According to DFT-r2SCAN, Ga6AlSb7 [Imm2] (+1% biaxial strain in the (001) plane) has a calculated minimum direct band gap of 0.418 eV.
At the DFT-PBE level, Cd2SeS [P-4m2] (+1.5% biaxial strain in the (001) plane, other dimensions held) shows a strain-induced change in total energy of 3.542 meV per atom and an average in-plane stress (σ_xx + σ_yy)/2 (tensile > 0) of 1.482 GPa.
According to Stillinger-Weber (force field), Cd2Zn2S3Se [P3m1] (+1.2% uniaxial strain along [1-100]) has a strain-induced change in total energy of 0.962 meV per atom and an axial stress under uniaxial loading (tensile positive) of 1.161 GPa.
According to PET-OMAD-S (machine-learned potential), PdSi (palladium monosilicide) [Fm-3m] has a volume per atom of 15.4 Å^3/atom. When PdSi (Pnma) is measured, the volume is 14.51 Å³/atom (diffraction).
According to r2SCAN+D3(BJ), TaNbS3Se [P3m1] has a volume per atom of 20.2 Å^3/atom.
At the DFT-PBEsol level, Ta3Nb2Ru5 [P4/mmm] shows an electronic DOS in a window of about ±0.2 eV centered on the Fermi energy of 1.001 states/eV per atom.
According to DFT-HSE06, a sheet of SnSe2 has an E_vac − E_CBM of 5.18 eV.
According to HSE06@PBE, Ga3P2N [Cmc21] (+0.8% uniaxial strain along [001]) has a calculated minimum direct band gap of 2.576 eV.
At the DFT-PBEsol level, WMoPtSi3 [Amm2] shows a calculated electronic band gap of 0.00 eV.
At the DFT (LDA) level, Mg4SSeTe2 [P-42m] shows a calculated minimum direct band gap of 2.012 eV.
According to GFN1-xTB (tight binding), wurtzite copper(I) chloride (+3% biaxial strain in the (0001) plane) has a calculated electronic band gap of 1.77 eV. Experimentally, unstrained CuCl (F-43m) has a band gap of 3.4 eV.
At the DFT-PBE level, GaAlSb2 [P-4m2] (at 4 GPa) shows a cell length a of 4.301 Å, a lattice parameter c of 6.066 Å, a mass density of 5.035 g/cm3, a mean nearest-neighbour distance of 2.630 Å, a shortest Ga–X distance (X in the first shell) of 2.629 Å and a maximum first-shell bond length around gallium of 2.629 Å.
At the DFT-PBEsol level, omega-titanium (at 12 GPa) shows an electronic DOS in a window of about ±0.2 eV centered on the Fermi energy of 0.932 states/eV per atom.
According to MACE-MPA-0 (machine-learned potential), Ga6Al2PAs7 [P3m1] has a lowest zone-centre optic mode frequency (negative when imaginary) of 29.42 1/cm.
According to PET-OMat-S (machine-learned potential), M'-lutetium tantalate (+1% biaxial strain in the (001) plane) (remark: doubtful: this method may have relaxed the cell to another structure than the given one) has a strain-induced change in total energy of 2.022 meV per atom and an average in-plane stress (σ_xx + σ_yy)/2 (tensile > 0) of 2.554 GPa.
According to DFT (LDA), Ti2S3Se [P3m1] (-0.8% biaxial strain in the (0001) plane) has an electronic DOS in a window of about ±0.2 eV centered on the Fermi energy of 0.276 states/eV per atom.
According to PBE+D3(BJ), WMoSe2Te2 [P-6m2] (+0.5% biaxial strain in the (0001) plane) has a volume per atom of 22.0 Å^3/atom.
At the DFT (LDA) level, InAl3B2N6 [P3m1] shows a m_h* (harmonic average over directions) of 0.755 m₀.
According to DFT-PBEsol, GaBP2 [P3m1] (-1% biaxial strain in the (0001) plane) has an out-of-plane strain normal to (0001) of 0.270 %.
According to DFT-r2SCAN, Ni10Zn3Si3 [Amm2] (+1.5% biaxial strain in the (010) plane) has an electronic DOS in a window of about ±0.4 eV centered on the Fermi energy of 0.503 states/eV per atom.
At the AM05 level, Ti2N2O [Cmc21] (+1.5% biaxial strain in the (010) plane, other dimensions held) (remark: doubtful) shows a m_h* (harmonic average over directions) of 1.726 m₀.
According to HSE06@PBE, HfSeS [P3m1] has a calculated minimum direct band gap of 2.562 eV.
According to DFT-PBEsol, Sr2ZrTiO6 [I4/m] (+3% biaxial strain in the (110) plane, other dimensions held) has a calculated minimum direct band gap of 2.477 eV.
According to PET-OMat-S (machine-learned potential), Ag5NiSn2 [Pmmn] (+1.6% biaxial strain in the (100) plane, other dimensions held) has a strain-induced change in total energy of 4.613 meV per atom and an average in-plane stress (σ_xx + σ_yy)/2 (tensile > 0) of 2.449 GPa.